DFT results

| compound | space group | system | theory | remark | result | lab value |
|---|---|---|---|---|---|---|
| (010) CdIr₅NiMgB₂ surface | Cmmm | slab: large | learned potential, on a structure that it relaxed and DFT didn't | - | MLIP adsorption energy of H₂O at the MLIP-relaxed geometry, without DFT relaxation -0.72 eV; MLIP adsorption energy of NH₃ at the MLIP-relaxed geometry, without DFT relaxation -1.25 eV; H₂O adsorption energy minus NH₃ adsorption energy from a machine learning potential on its own optimised structure without DFT reoptimisation 0.52 eV | - |
| AlMgLaSiN₄ | I4̄ | - | PBEsol, at the ground state's structure | - | estimated depth of the Ce³⁺ 5d level below the conduction band edge 0.18 eV | - |
| CaAl4O7 | C2/c | - | r2SCAN | - | incompressibility 123 GPa | bulk modulus = 123 GPa (single crystal, high-pressure synchrotron single-crystal X-ray diffraction) |
| (102̄) HfY₁₁Ge₆Se₆ surface | C2 | - | r2SCAN | - | E_ad (intact H₂, r2SCAN) -0.34 eV | - |
| (100) ordered Hf₀.₂₅Zr₀.₇₅C surface | Pm3̄m | - | r2SCAN | on the HfZrC2 side of (100) | NH₃ dissociation barrier starting from the gas-phase molecule at the r2SCAN level 0.00 eV | - |
| TiAl₂O₅ | P1̄ | - | HSE06 | - | calculated minimum direct band gap 5.31 eV | - |
| Cu56Au12Si9 | R-3 | - | r2SCAN | - | mean atomic volume 13 Å³ per atom | - |
| Zn₈P₂SeS₃Br₂ | P1 | - | HSE06 | - | calculated minimum direct band gap 2.74 eV; calculated SOC-corrected band gap 2.71 eV; volumetric mass density 4.29 g/cm^3; E_compound − E_competing phases 14 meV atom⁻¹ | - |
| NdBO3 | Pnma | - | r2SCAN | - | incompressibility 124 GPa | - |
| (0001) Sr₃Tl₂O₄ surface | P3̄m1 | - | r²SCAN+rVV10 | - | IP 5.5 eV | - |
| FeMn₄BaGeAs₂ | P4/mmm | - | r2SCAN | the magnetic order is undecided | net spin moment 0.3 μ_B/atom | - |
| VSrTlO₅ | C2/c | - | r2SCAN | - | formation energy from the elements -2.3 eV/atom | - |
| ZrTa2C3 | P-3m1 | - | r2SCAN | - | net spin moment 0.0 μ_B/atom | - |
| (111) AlTi₃ surface | I4/mmm | - | r2SCAN | - | surface energy per unit area 2.1 J/m2 | - |
| CoHPO3·H2O | Pnma | - | r²SCAN+U+rVV10 | - | maximum local moment m_max 2.62 μB; net magnetization 0.00 T; energy gain of the FM state over the most stable alternative spin configuration -4 meV per magnetic atom | - |
| Ga₃O₇P | R3m | - | HSE06 | - | calculated electronic band gap 5.4 eV | - |
| MnAl | P-1 | - | r2SCAN | metallic, and in good metals electrons carry most of the heat | Debye velocity v_D 4.32 km/s; highest acoustic velocity v_max over all propagation directions 7.14 km/s; slowest speed of sound in any crystal direction 2.77 km/s; characteristic acoustic impedance of the polycrystalline material 31.1 MRayl; minimum lattice thermal conductivity at 300 K (Cahill model) 1.16 W/mK | - |
| Ta₃Ti₂CoO₁₂ | Cmmm | - | r2SCAN | - | formation energy from the elements -2.9 eV/atom | - |
| Ir₅Ge₃ | Pbam | - | r2SCAN | - | shear modulus μ 75 GPa; Young's modulus E 202 GPa | - |
| TiBa₃O₅ | I4/mcm | - | r2SCAN | - | formation energy from the elements -3.2 eV/atom | - |
| W₂MgY₄O₁₂ | C2/m | - | r2SCAN | - | net spin moment 0.0 μ_B/atom | - |
| Ni₁₁Zr₃₆N₁₂Po | Pmm2 | compare: mixture | RPBE | - | RPBE equilibrium volume 16.86 Å³ per atom; ΔE_f (RPBE) -0.872 eV/atom | - |
| W₇Ti₂N₁₀ | Pm | - | r2SCAN | - | formation energy from the elements -0.7 eV/atom | - |
| (211) Ti₄LaSr₃O₁₂ surface | Im3̄ | - | r2SCAN | - | surface energy per unit area 1.5 J/m2 | - |
| NaTi7V7O24(SO4) | P1 | - | r²SCAN+U | - | mean atomic volume 12 Å³ per atom | - |
| SeS₂ | C2 | - | r²SCAN+rVV10 | - | volumetric mass density 3.12 g/cm^3; E_compound − E_competing phases 49 meV atom⁻¹; E_coh 2.90 eV/atom | - |
| FeCoAlGe | F-43m | - | r2SCAN | - | incompressibility 171 GPa | - |
| Co₃Si | Cmcm | - | r2SCAN | the magnetic order is undecided | net spin moment 0.9 μ_B/atom | - |
| (100) HfAcPS₂ surface | Pnma | - | r²SCAN+rVV10 | - | surface energy per unit area 0.8 J/m2 | - |
| AgCu₄Ba | Cmmm | - | r2SCAN | - | incompressibility 76 GPa | - |
| ordered RhIn₀.₅Ga₀.₅ | P4/mmm | - | r2SCAN | - | volumetric mass density 10.81 g/cm^3; E_compound − E_competing phases 9 meV atom⁻¹; E_coh 4.65 eV/atom; D(E_F) 0.30 per eV per atom | - |
| HfCuNaSe₃ | P2₁/m | - | r2SCAN | - | formation energy from the elements -1.2 eV/atom | - |